Simulation summary

SevenNet-0 (machine-learned potential) run on molybdenum vanadium nitride (MoVN2) [P4/mmm] finished: volume = 9.5 Å³/atom
SevenNet-0 (machine-learned potential) run on Sn-Ga compound Sn5Ga3 [R-3m] (remark: doubtful: it relaxed to a cell whose proportions differ from the given one's by over 8%) finished: shear modulus (Hill average) = 3.87 GPa, Young's modulus (Hill average) = 11.28 GPa, Poisson's ratio (Hill average) = 0.458, longitudinal speed of sound in a polycrystal = 2.745 km/s, transverse speed of sound in a polycrystal = 0.767 km/s, elastic Debye temperature = 88.69 K
PET-MAD-S 1.6 (machine-learned potential) run on Ge2Au2Te5 [P3m1], P3m1 order with 14% unlike pairs finished: highest zone-centre vibration of the computed cell = 200.2 cm⁻¹, energy relative to the P-3m1 order with 29% unlike pairs = -22.09 meV/atom
B3LYP run on Ga5P3As2 [I-4m2] finished: theoretical band gap = 1.93 eV; vs measured: GaAs0.4P0.6 (alloy, F-43m): band gap 2.1 eV (300 K)
PBEsol run on MoW [Cmmm] finished: density of states within about 0.2 eV of the Fermi level = 0.531 states/eV per atom, mean Fermi velocity = 7.786 10⁵ m/s
r2SCAN run on A15 Nb3Au, ε_[111] = -3%, uniaxial finished: theoretical band gap = 0.00 eV; vs measured: unstrained Nb3Au (A15, Pm-3n): band gap 0 eV (a metal, no gap)
PBE+D3(BJ) run on lead tin phosphide (PbSnP2) [R3m] finished: mean electron effective mass = 0.39 m_e
optB88-vdW run on NbW3Se6Te2 [Pm], ε_[010] = +1.6%, uniaxial (remark: doubtful) finished: density of states within about 0.4 eV of the Fermi level = 0.273 states/eV per atom
LAK run on cubic perovskite LiBaH3 finished: theoretical smallest direct gap = 3.253 eV
PET-OMat-S (machine-learned potential) run on hafnium zirconium nitride (Hf5ZrN6) [P-3m1] (remark: without LO-TO splitting) finished: highest zone-center phonon frequency = 513 cm-1
PBE+D3(BJ) run on indium gallium aluminum selenide (InGa5Al2Se8) [P3m1] finished: hole mass (harmonic mean over directions) = 0.280 m_e
r2SCAN run on ZrNb3C2N2 [P-3m1], P-3m1 chemical order, 25% hetero-pairs finished: formation energy = -1.10 eV/atom
PBEsol run on zinc blende SnC, ε_[110] = -0.8%, uniaxial finished: density = 6.837 g/cm³, mean distance to the nearest neighbour = 2.174 Å, shortest distance from C to its first shell of neighbours = 2.174 Å, longest distance from C to its first shell of neighbours = 2.179 Å, mean transverse strain = 0.222 %
TPSS run on Cd3SSeTe [Imm2], on the lattice of Hg3SSeTe finished: mean electron effective mass = 0.08 m_e
PBE run on titanium arsenide (TiAs) [P63/mmc], -2% biaxial strain parallel to (0001) finished: strain normal to the (0001) plane = 1.898 %
r²SCAN+rVV10 run on tetragonal perovskite BaTiO3 finished: volume = 12.8 Å³/atom; vs measured: volume 12.86 Å³/atom (diffraction)